Calculated properties

Formula	Space group	System	Functional	Remark	Result	observed
Cd3ZnO4	Pmn21	Sb substituting for Zn, 1 in 4	HSE06 hybrid DFT	-	theoretical largest E_g near the Fermi energy 1.383 eV; theoretical highest occupied to lowest unoccupied eigenvalue gap 0.000 eV	undoped Cd3ZnO4 (alloy, Fm-3m): optical gap 2.8 eV
Ag5Al7	Pm	Au_{Ag} (site 1 of 4), 1 in 10	GAM	doubtful: it relaxed to a cell whose proportions differ from the given one's by over 8%	ΔE_sub -0.4 eV	-
CaNiN	P4_2/mmc	Cu_{Ni}, 1 in 8	HSE06 hybrid DFT	doubtful	net μ_spin per cell 7 μ_B	-
Bi2Sb2S3Te3	-	sheet	DFT-LDA	-	E_vac − E_VBM 5.3 eV	-
Mg2Zr3Pd3	P6_3/mcm	neutral Va_{Pd}, 32-atom cell, from the pure elements	rSCAN	doubtful: it includes the strain energy of another functional's geometry	energy of formation 2.7 eV	-
MgLaPd2Al	P4/nmm	(100) face, 6.4 Å film	r2SCAN meta-GGA	-	surface formation energy 1.1 J/m²	-
Na3TlI4	Cmmm	Te_{I} (next to 5 Na and 1 Tl), 6.25% Te	r2SCAN meta-GGA	-	theoretical largest E_g near the Fermi energy 2.586 eV; theoretical highest occupied to lowest unoccupied eigenvalue gap 0.702 eV	-
Pt3Zn2	R-3m	-	DFT-LDA	doubtful: it includes the strain energy of another functional's geometry	formation energy -0.4 eV per atom	-
ZnP2	Pna2_1	-	MS-PBEl	doubtful	hole conductivity effective mass (directional harmonic mean) 0.431 m0	ZnP2 (P21/c): hole mass 4.27 m_e (along a, exciton reflectivity and transmission spectra)
Ag2Cr3TaS8	R-3m	neutral Cr vacancy, 28-atom cell, from the pure elements	HSE06 hybrid DFT	doubtful: it includes the strain energy of another functional's geometry	energy of formation 5.4 eV	-
GeC7	Cm	-	r2SCAN meta-GGA	-	calculated density 4.526 g cm⁻³; avg. NN distance r_NN 1.602 Å; a 10.12 Å; length of lattice vector b 2.679 Å; c lattice constant 4.750 Å; cell angle beta (conventional cell) 116.8 degrees	-
MgW4Ir5	P4/mmm	(110) face, 5.9 Å film	DFT (PBEsol)	doubtful	DOS near E_F (about ±0.2 eV) 0.831 states/eV per atom	-
CaMg3B16	Pm	-	MACE-MPA-0 (machine-learned potential)	-	V/N 9 Å³/atom	-
Mg3Hf2	R-3m	(11-20) surface, 9.5 Å film	DFT (PBEsol)	-	surface formation energy 1.3 J/m²	-
Ti3CrAl2C2	P3m1	neutral Ti vacancy (site 1 of 3), 32-atom cell	HSE06 hybrid DFT	-	DOS near E_F (about ±0.4 eV) 0.308 states/eV per atom; near-E_F spin polarization -6.20 %; max. atomic spin moment m_s 2.016 μ_B	-
Cu2CrSe4	P-42m	Ga substituting for Cr, 1 in 4	HSE06 hybrid DFT	doubtful: it includes the strain energy of another functional's geometry	ΔE_sub 1.4 eV	-